Simulation summary

tetragonal In<sub>3</sub>As<sub>2</sub>Sb in No. 119; PET-MAD-S 1.6 (machine-learned potential); bulk modulus B 51 GPa
trigonal NiAgCo in No. 156, ε_[0001] = -0.75%, uniaxial; rev-vdW-DF2 (remark: doubtful); volume per atom 13 Å³/atom
monoclinic SnSi<sub>5</sub> in No. 12; HSE06@PBE; calculated lowest direct bandgap 1.091 eV
tetragonal Ta<sub>2</sub>BaLi<sub>2</sub>O<sub>7</sub> in No. 139, ε_[110] = +0.75%, uniaxial; r2SCAN meta-GGA (remark: doubtful); hole effective mass m<sub>h</sub>* harmonically averaged over directions 1.432 m₀
hexagonal ReMo<sub>3</sub>S<sub>8</sub> in No. 187, ε_[1-100] = -3%, uniaxial; GFN1-xTB (tight binding) (remark: doubtful: it relaxed to a cell whose proportions differ from the given one's by over 8%); average DOS within approximately ±0.4 eV of the Fermi level 0.204 states/eV per atom; E<sub>strain</sub> 5.711 meV per atom; uniaxial stress (+ tensile, − compressive) -3.479 GPa
trigonal Ti<sub>3</sub>WSe<sub>5</sub>TeS<sub>2</sub> in No. 156, [1-100]–[0001] shear strain: +3%; rVV10 (remark: doubtful: the cell may not be fully relaxed); E<sub>strain</sub> 0.356 meV per atom; shear stress 0.162 GPa
hcp Rh in No. 194, at 6 GPa; r2SCAN meta-GGA; volume per atom 14 Å³/atom; vs expt.: Rh (Fm-3m) at ambient pressure: volume 13.75 Å³/atom (diffraction)
Ta4C5 in I4/m, +2% biaxial strain in the (001) plane; DFT (PBE); average DOS within approximately ±0.2 eV of the Fermi level 0.354 states/eV per atom; E<sub>strain</sub> 13.79 meV per atom; half-trace of the in-plane stress tensor (compression negative) 8.140 GPa
monoclinic WNb<sub>3</sub>Si<sub>2</sub> in No. 5; LAK; average DOS within approximately ±0.4 eV of the Fermi level 0.627 states/eV per atom
cubic RuGe in No. 221; HSE06 hybrid DFT; calculated band gap 0.0 eV; vs expt.: RuGe (B20 cubic, P213): band gap 0.15 eV (ceramic, electrical resistivity)
AuAl in Cmmm; PET-OMat-S (machine-learned potential); E<sub>form</sub> -0.3 eV/atom; vs expt.: AuAl (phase not stated): formation enthalpy -77.4 kJ/mol (assumed ordered)
wurtzite InN in P63mc; GFN1-xTB (tight binding); elastic stiffness coefficient c<sub>44</sub> 22.82 GPa; Poisson's ratio (Voigt–Reuss–Hill average) 0.335; empirically estimated Vickers hardness 4.306 GPa; polycrystalline P-wave velocity 4.325 km s⁻¹; aggregate shear-wave velocity V<sub>S</sub> 2.155 km s⁻¹; Debye characteristic temperature from elastic data 277.7 K; vs expt.: Knoop hardness 1140 kgf/mm² (wurtzite), Debye temperature 660 K (wurtzite, calorimetric, calorimetry); InN (P63mc): C44 55 GPa (film, grazing-incidence inelastic x-ray scattering)